Computed values

rhombohedral Ni2 O6 Sb1 Zn1 (R3, no. 146) was studied in DFT-r2SCAN, where its volume equals 10 Å³ per atom.
cubic Mg16 S15 Te1 (I-43m, no. 217) was studied in r²SCAN, for one domain at 0 K, where its size of the longitudinal piezoelectric coefficient d along c equals 0.0 pC/N.
Rh as a dilute alloying solute in monoclinic zirconium molybdenum carbide Zr2Mo2C3 (C2/m, no. 12) was studied in DFT-r2SCAN, where its heat of solution of Rh equals 0.61 eV, its heat of solution of Rh at saturation equals 1.09 eV and its change of volume by one atom of Rh equals -1.0 Å³.
hexagonal intermetallic YbIn2 (P63/mmc, no. 194) was studied in r²SCAN+rVV10, where its formation energy equals -0.6 eV per atom.
Within HSE06, as a correction to r²SCAN+rVV10, a (100)-oriented surface of orthorhombic lanthanum lutetium oxide LaLuO3 (Pnma, no. 62) is found to have an ionisation energy by HSE06 of 6.48 eV and an electron affinity by HSE06 at the most stable face of 0.09 eV.
Th3P4-type Th3As4 (start: HSE06) was studied in G0W0 from HSE06, where its least direct gap by G0W0 from HSE06 equals 0.81 eV and its excess of the least direct gap over the band gap by G0W0 from HSE06 equals 0.22 eV. When Th3As4 (I-43d) is measured, the band gap is 0.39 eV (experimental value quoted from Schoenes et al.).
Within DFT-r2SCAN, a (11-20)-oriented surface of hexagonal intermetallic CaNiAl9 (P63/mmc, no. 194) (spin polarization neglected) is found to have a surface energy of 1.0 J/m².
Within DFT-r2SCAN, rhombohedral Cu1 Ge1 P1 S1 (R3m, no. 160) is found to have a calculated band gap of 0.0 eV.
Within DFT-r2SCAN, Zn7FeTa16N32 (P1) is found to have a volume of 12 Å³ per atom.
Within r²SCAN+D4, a (11-21)-oriented surface of hexagonal bismuth zirconium telluride BiZr4Te3 (P-6m2, no. 187) (remark: perhaps lowered by a distortion) is found to have a surface energy of 1.2 J/m².
MgAl2Se4 (R-3m) was studied in a fit to the RPA's screening (on r²SCAN's bands), where its inverse range of the screening equals 1.21 Å⁻¹.
Within DFT-HSE06, tetragonal calcium mercury zinc telluride CaHg2ZnTe4 (I-4, no. 82) is found to have a calculated least direct gap of 1.37 eV.
Within DFT-r2SCAN, a (10-10)-oriented surface of hexagonal intermetallic Hf2CoAl3 (P63/mmc, no. 194) is found to have a surface energy of 2.0 J/m².
The (210) surface of ZrMnSi (Pnma) was studied in DFT-r2SCAN (remark: on (210), next to Mn and Zr), where its energy of NH3's fragments side by side in r2SCAN equals -1.52 eV.
Within DFT-r2SCAN, rhombohedral vanadium manganese iron silicide VMnFe4Si2 (R-3m, no. 166) is found to have a density of 7.40 g/cm³, an energy above competing phases of 41 meV/atom, a cohesive energy of 4.76 eV/atom and a states at Fermi level of 0.33 per eV per atom.
cubic samarium copper antimonide Sm3Cu3Sb4 (I-43d, no. 220) was studied in DFT-HSE06 (remark: 4f levels left out), where its calculated band gap equals 0.5 eV.
Ba3Ti2O7 (I4/mmm) was studied in a search for surface states (r²SCAN), where its calculated reach of empty surface states into the gap equals 0.05 eV, its calculated reach of filled surface states into the gap equals 0.00 eV and its calculated part of the gap that surface states fill equals 0.05 eV.
A (02-21)-oriented surface of rhombohedral yttrium scandium oxide YScO2 (R-3m, no. 166) was studied in r²SCAN+rVV10, where its surface energy equals 1.2 J/m².
ZrNbTe4 (C2/m) was studied in DFT-r2SCAN, where its bulk modulus equals 21 GPa.
Within r²SCANh, tetragonal Ge1 Mg2 P4 Sn1 (I-4, no. 82) is found to have a volume of 23 Å³ per atom.
Within DFT-r2SCAN, tetragonal intermetallic Ti3Os2 (P4/mmm, no. 123) is found to have a magnetic moment of 0.0 μB per atom.
Within DFT-r2SCAN, a (100)-oriented surface of orthorhombic BaCO3 (Pnma, no. 62) is found to have a surface energy of 0.5 J/m².
orthorhombic tantalum iron phosphide TaFeP (Pnma, no. 62) was studied in r²SCAN+rVV10, where its shear modulus equals 163 GPa and its Young's modulus equals 412 GPa.
Within DFT-r2SCAN, tetragonal intermetallic Li3PdAu4 (P4/mmm, no. 123) is found to have a bulk modulus of 81 GPa.
trigonal C36 Ni1 Si35 (P3m1, no. 156) was studied in DFT-r2SCAN, where its volume equals 10 Å³ per atom.
Within r²SCAN+U, monoclinic Fe2 Li4 Mn1 Ni3 O16 W2 (Cm, no. 8) is found to have a density of 5.77 g/cm³ and an energy above competing phases of 61 meV/atom.
Within DFT-r2SCAN, a (001)-oriented surface of orthorhombic intermetallic GdNi2Ga (Pmma, no. 51) (slab: large) is found to have an adsorption energy of OH by r2SCAN of -1.73 eV.
Within G0W0 with spin-orbit coupling, rhombohedral bismuth molybdenum oxide Bi6MoO12 (R-3, no. 148) is found to have a calculated band gap of 2.7 eV.
Within r²SCAN+U, the (0001) surface of layered LiCrO2 (R-3m) is found to have an adsorption energy of H on an anion of 1.48 eV.
A (01-1)-oriented surface of monoclinic Ca1 Nb8 O48 Pb16 Ti4 Zn3 (Cm, no. 8) was studied in DFT-r2SCAN, where its surface energy equals 0.9 J/m².
Within r²SCAN+rVV10, beta1-K2UF6 is found to have a shear modulus of 25 GPa and a Young's modulus of 66 GPa.
Sc16Ge7BSe32 (P-43m) was studied in HSEsol, where its magnetic moment equals 0.0 μB per atom.